{"formula": "Ru", "sg": "Fm-3m", "xc": "DFT (PBEsol)", "elastic constant C44 [GPa]": 263.7, "Poisson's ratio (Hill average)": 0.253, "longitudinal speed of sound in a polycrystal [km/s]": 6.943, "transverse speed of sound in a polycrystal [km/s]": 3.994, "elastic Debye temperature [K]": 556.3, "lab value": "Ru (A3, P63/mmc): Debye temperature = 580 K; Ru (P63/mmc): longitudinal speed of sound = 6728 m/s (polycrystal, 293 K), transverse speed of sound = 3.93 km/s (single crystal, 295 K); Ru (hcp, P63/mmc): Poisson's ratio = 0.251"}
{"formula": "Rh2As", "sg": "Fm-3m", "xc": "optB86b-vdW", "elastic constant C44 [GPa]": 53.10, "Poisson's ratio (Hill average)": 0.339, "longitudinal speed of sound in a polycrystal [km/s]": 5.499, "transverse speed of sound in a polycrystal [km/s]": 2.717, "elastic Debye temperature [K]": 364.2}
{"formula": "Sn5C4Ge", "sg": "R3m", "xc": "PET-MAD-S 1.6 (machine-learned potential)", "elastic constant C44 [GPa]": 44.27}
{"formula": "GaAl4PAs4", "sg": "R3m", "xc": "PET-OMat-S+D3(BJ) (machine-learned potential)", "elastic constant C44 [GPa]": 36.20, "Poisson's ratio (Hill average)": 0.266, "Vickers hardness (empirical estimate) [GPa]": 6.219, "longitudinal speed of sound in a polycrystal [km/s]": 5.838, "transverse speed of sound in a polycrystal [km/s]": 3.296, "elastic Debye temperature [K]": 388.0}